Calculated properties

1. tetragonal Cs3Cu2FeF9 [P4/mmm]: r2SCAN max. atomic spin moment ms 4.210 μ_B
2. orthorhombic Mn7NiCr4O16 [C222]: r2SCAN max. atomic spin moment ms 4.460 μ_B
3. V3MoCu2O8 [C2/m]: r2SCAN max. atomic spin moment ms 1.740 μ_B
4. Rb2KCo2O4 [Fdd2]: PBE+U max. atomic spin moment ms 2.880 μ_B
5. orthorhombic MnWO3F2 [Cmcm]: PBE+U max. atomic spin moment ms 4.650 μ_B
6. B2 TiAu [Pm-3m]: PBEsol max. atomic spin moment ms 0.475 μ_B, Hill-averaged shear modulus GH 23.34 GPa, VRH-averaged elastic modulus E 66.57 GPa [experiment: TiAu (orthorhombic Pmma): ordered moment = 0.15 μB (for Ti, neutron diffraction)]
7. AgVTiO4 [Cmcm]: PBE+U max. atomic spin moment ms 1.820 μ_B
8. orthorhombic RuNbO4 [Cmmm]: HSEsol max. atomic spin moment ms 0.725 μ_B
9. tetragonal Gd2CuO4 (gadolinium cuprate) [I4/mmm], -3% equibiaxial strain in (001): PBE max. atomic spin moment ms 6.764 μ_B, strain energy 31.60 meV/atom, mean biaxial stress (tension positive) -13.15 GPa
10. monoclinic ZnNiO2 [C2/m]: PBE (remark: not the ground state) max. atomic spin moment ms 1.554 μ_B
11. orthorhombic MnTiO2Br2 [Pmm2], +2% uniaxial deformation along [100]: LDA max. atomic spin moment ms 3.899 μ_B, strain energy 2.901 meV/atom, uniaxial stress (tension positive) 2.626 GPa
12. trigonal WRe3Se2Te6 [P3m1]: rev-vdW-DF2 (remark: doubtful) max. atomic spin moment ms 0.291 μ_B
13. monoclinic PdCrO2 [C2/m]: LDA max. atomic spin moment ms 2.467 μ_B [experiment: PdCrO2 (R-3m): ordered moment = 2.2 μB (for Cr, at 2 K, by neutron diffraction, on a single crystal)]
14. NiO [Fm-3m], +2.4% biaxial strain in the (001) plane: PBE+U (remark: not the ground state; doubtful) max. atomic spin moment ms 1.809 μ_B [experiment: unstrained NiO (Fm-3m): ordered moment = 1.81 μB (single crystal, for Ni, spin moment gS, neutron diffraction)]
15. MnNiF4 [P-4m2]: PBE+U max. atomic spin moment ms 4.680 μ_B
16. rhombohedral Ni2PbSn2O8 [R-3m]: PBE+U max. atomic spin moment ms 1.800 μ_B